We ran r2SCAN on KSbO3-type La3Ir3O11 and found that its average volume per atom is 12.6 Å³/atom. Experimentally, La3Ir3O11 (Pn-3) has a volume of 12.60 Å³/atom (diffraction).
When a random alloy of CuIn0.875Ga0.125Se2 (space group I-42d) is calculated with r2SCAN, the average volume per atom is 24.2 Å³/atom.
We ran r2SCAN on monoclinic Sc2O3 and found that its average volume per atom is 11.1 Å³/atom. Experiment gives Sc2O3 (Ia-3) a volume of 11.96 Å³/atom (diffraction).
We ran r2SCAN+U on the random-alloy phase of MgAl0.75V1.25O4 (space group I4_1/a) and found that its average volume per atom is 10.2 Å³/atom.
When the random-alloy phase of Ru0.367Pb0.633Te (space group Fm-3m) is calculated with r2SCAN+rVV10 (remark: The cell didn't keep the structure that is given, since its atoms moved up to 1.8 Å from their sites, so its values are those of a distorted form), the average volume per atom is 28.4 Å³/atom.
We ran r2SCAN+rVV10 on the random-alloy phase of Zr0.1Ti0.9S3 (space group P2_1/m) and found that its average volume per atom is 18.9 Å³/atom.
We ran r2SCAN on the random-alloy phase of Pt3In0.25Mn0.75 (space group Pm-3m) and found that its average volume per atom is 15.3 Å³/atom.
We ran r2SCAN on thortveitite-type In2Ge2O7 (space group C2/m) and found that its average volume per atom is 13.0 Å³/atom. When it is measured, the volume is 12.54 Å³/atom (diffraction).
When double perovskite La2MgRhO6 is calculated with r2SCAN, the average volume per atom is 12.3 Å³/atom. Experimentally, it has a volume of 12.37 Å³/atom (diffraction).
We ran r2SCAN+rVV10 on the random-alloy phase of Cr0.375W0.625Te2 (space group P6_3/mmc) and found that its average volume per atom is 25.9 Å³/atom.
We ran r2SCAN on the random-alloy phase of Ag0.033Be0.967Se (space group F-43m) (remark: Its Ag was calculated without spin, though such an ion may have a moment. In our three tests the state with spin was the lower, so these values may be a wrong state's) and found that its average volume per atom is 17.5 Å³/atom.
When monoclinic Sr2Ti3O8 (space group C2/m) is calculated with r2SCAN, the average volume per atom is 13.3 Å³/atom.
We ran r2SCAN on the random-alloy phase of Y0.133In0.867N (space group P6_3mc) and found that its average volume per atom is 15.9 Å³/atom.
We ran r2SCAN+U+rVV10 on NaMn3Br8 (space group C2/m) and found that its average volume per atom is 27.0 Å³/atom.
When a random alloy of MgSe0.378S0.622 (space group F-43m) is calculated with r2SCAN+rVV10, the average volume per atom is 23.8 Å³/atom.
When the random-alloy phase of Ru0.367Ge0.633Te (space group R3m) is calculated with r2SCAN+rVV10 (remark: The cell didn't keep the structure that is given, since its atoms moved up to 1.5 Å from their sites, so its values are those of a distorted form), the average volume per atom is 24.1 Å³/atom.